Simulation summary

| crystal | space group | case | theory | remark | result | experimental value |
|---|---|---|---|---|---|---|
| hexagonal zinc telluride | P63mc | uniaxially strained by -3% along [0001] | PBE | without LO-TO splitting | highest zone-center phonon 182 cm⁻¹ | unstrained ZnTe (zinc blende, F-43m): highest zone-centre phonon 177 cm⁻¹ (single crystal, 300 K, off-resonance Raman) |
| tetragonal ordered In0.5Ga0.5N | P-4m2 | uniaxially strained by +3% along [001] | PBEsol | - | calculated band gap 0.20 eV | In0.5Ga0.5N (alloy, wurtzite, P63mc): band gap 1.75 eV (film, 295 K, optical absorption) |
| Sc5AlN6 | P31m | - | PET-OMat-S (machine-learned potential) | - | volume 13.1 Å³ per atom | - |
| monoclinic N8Pb3Si3 | C2 | - | PET-OMat-S (machine-learned potential) | without LO-TO splitting | highest zone-center phonon 889 cm⁻¹ | - |
| trigonal AlBP2 | P3m1 | at the lattice parameters of GaBP2 | PET-MAD-S 1.6 (machine-learned potential) | without LO-TO splitting | highest zone-center phonon 716 cm⁻¹ | - |
| SrRuO3 | I4/mcm | +3.6% uniaxial strain along [100] | PBEsol | - | volume 12.1 Å³ per atom | unstrained SrRuO3 (Pnma): volume 12.08 Å³/atom (diffraction) |
| SnSi4Ge5 | Cm | +1.5% uniaxial strain along [001] | PBE | - | lattice constant a 13.41 Å; lattice constant b 4.028 Å; lattice constant c 10.04 Å; density 4.193 g/cm³; mean distance to the nearest neighbour 2.450 Å; shortest distance from Si to its first shell of neighbours 2.413 Å | - |
| TaNbO5 | Pmm2 | +1% biaxial strain in the (100) plane | SevenNet-0 (machine-learned potential) | - | volume 14.6 Å³ per atom | - |